First-principles data

Crystal, Space group, System, Theory, Remark, Volume [Å³ per atom], experiment
rhombohedral Ge7SSe5Te, R3m, -, DFT-r2SCAN, -, 24, -
orthorhombic Hf4Pd4BiSb3, Fmm2, -, rVV10, -, 24, -
tetragonal Ni2PdCuIn8, P422, -, DFT-HSE06, -, 19, -
monoclinic Sr3Mg2As4, C2/m, -, DFT-PBEsol, -, 26, -
cubic TbMn4Au, F-43m, -, DFT-PBEsol, not the ground state, 14, -
C6N6O3, P21/c, at 4 GPa, rVV10, -, 11, "C6N6O3 (P21/c) at ambient pressure: volume = 13.90 Å³/atom (293 K, diffraction)"
orthorhombic InVO4, Cmcm, -, mBEEF, -, 14, volume = 13.53 Å³/atom (diffraction)
BaZn2Si, Pmmn, -, r2SCAN+SOC, -, 22, -
monoclinic Ga2AlB2As5, Cm, (010) plane strained biaxially by -1%, DFT-r2SCAN, -, 19, -
cubic Rb2AgRhF6, Fm-3m, -, DFT-PBEsol, -, 16, -
orthorhombic PbSnSeTe, Pmm2, (001) plane strained biaxially by +1.2%, SOGGA, -, 30, -
trigonal SnHgS2, P3m1, -, PET-OMat-S (machine-learned potential), -, 31, -
tetragonal La3Ni2C6, I4/mmm, -, PET-MAD-S 1.6 (machine-learned potential), -, 15, -
monoclinic YGe2, C2/m, -, DFT-PBEsol, -, 21, -
LiVPO5, Pnma, -, DFT-r2SCAN, -, 10, -
Ga4SnSb2Se, I-42m, -, DFT-r2SCAN, -, 28, -